Computed values

Nb₃V₅(112) surface (Cmmm, No. 65) | r2SCAN meta-GGA | surface energy: 2.28 J/m2
Ba7Sr8CrO16 (C2/m) | r2SCAN0 (remark: the magnetic order is undecided) | largest atomic moment: 3.27 μB | magnetisation: 0.08 T | lead of parallel spins over the best other order: 0.0 meV per magnetic atom
CaNi₄B (P6/mmm, No. 191) | DFT (PBEsol) | volume: 12.0 Å³/atom [experiment: volume = 12.68 Å³/atom (diffraction)]
Cu₂MgIn₂S₅(011) surface (C222₁, No. 20) | r2SCAN+rVV10 | ionization potential: 5.28 eV
Sr₄Al₆MoO₁₆ (I-4m2, No. 119) | r2SCAN meta-GGA | bulk modulus: 94 GPa
Ag₂HgSiSe₃S (Cm, No. 8) | DD-r2SCANH with spin-orbit coupling | excess of the least direct gap over the band gap by DD-r2SCANH: 0.10 eV
Y₅Nb₂O₁₂(1-20) surface (P-1, No. 2) | r2SCAN meta-GGA | surface energy: 1.14 J/m2
HfCuGe (P-62m), (11-20) surface | r2SCAN meta-GGA | surface energy: 1.68 J/m2